Computed values

formula; symmetry; case; method; theoretical minimum direct band gap [eV]; measured
Sc₂YLaO₆; Cm; -; hybrid DFT (HSE06); 4.949; -
HfCaRb₂Se₄; C2/m; +2.4% uniaxial strain along [100]; HSE06@PBE; 1.952; -
ZnCdS₂; Cm; +3.6% shear strain between [100] and [010]; RPBE; 1.677; -
AlInSc₂O₆; R3; +1% biaxial strain in the (0001) plane; hybrid DFT (HSE06); 5.478; -
MoWS₄; P6̄m2; -; DFT (LDA); 1.489; Mo0.5W0.5S2 (alloy, P63/mmc): smallest direct gap 1.86 eV (300 K, A exciton transition energy, exciton binding not added)
AlB₃N₄; Imm2; at 4.5 GPa; HSE03; 3.777; -
Al4TeSe2S; P3m1; on the lattice of Ga4TeSe2S; GW (G0W0 from PBEsol); 2.208; -
magnesium silicon nitride; R3̄m; -; RPBE; 5.284; MgSiN2 (Pna21): smallest direct gap 6.35 eV (film, optical transmittance)
Ga₄TeSe₂S; R3m; +1.2% biaxial strain in the (0001) plane; PBE+D3; 0.427; -
OsPAs; Pmn2₁; at 8 GPa; DFT (r2SCAN); 1.240; -
fluorite-type MgF2; Fm-3m; -; HSE06@PBE; 9.334; MgF2 (P42/mnm): band gap 12.2 eV
SnGe2Si3N8; C2/m; +3.6% uniaxial strain along [100]; HSE06@PBE; 2.156; -
Pb₄S₃Se; R3̄m; -3% biaxial strain in the (0001) plane; PBE0; 1.060; -
ZnMgO₂; Pmn2₁; +0.5% biaxial strain in the (001) plane; HSE06@PBE; 3.512; ZnMgO2 (alloy, P63mc): band gap 4.5 eV (film)
tin disulfide; I4̄2d; -; PBE0@PBE; 3.261; SnS2 (CdI2 type, P-3m1): smallest direct gap 2.88 eV (single crystal, forbidden direct transitions, optical absorption)
InAlN2; P3m1; -; rSCAN; 1.016; Al0.5In0.5N (alloy, wurtzite, P63mc): optical gap 2.56 eV (film, sputtered on sapphire, degenerate n-type 10^20-10^21 cm-3, Burstein-Moss shifted)
GeSiO₄; P2₁/c; +2.4% biaxial strain in the (010) plane, other dimensions held; DFT-PBE; 2.031; -
In₄P₃As; Cm; -1% biaxial strain in the (010) plane; DFT-PBEsol; 0.331; -
zirconium titanate; I4̄m2; +3% biaxial strain in the (001) plane; GW (G0W0 from PBE); 3.842; unstrained ZrTiO4 (alloy, Pbcn): band gap 3.65 eV (diffuse reflectance at room temperature)
GeSi₃; Cm; +0.75% uniaxial strain along [100]; HSE06@PBE; 1.274; -
Mg₆S₂Se₃Te; P3m1; -; WC; 1.275; -
SnHfSrPbO₆; Pmmm; at 12 GPa; HSE06@PBE; 4.839; -
BPS4; I222; +1.2% biaxial strain in the (001) plane; HSE06@PBE; 3.301; unstrained BPS4 (alloy, Ibam): band gap 3.3 eV (UV-vis-NIR spectroscopy)
Al₃Ga₂In₂P₇; I4̄m2; -; DFT (r2SCAN); 1.902; -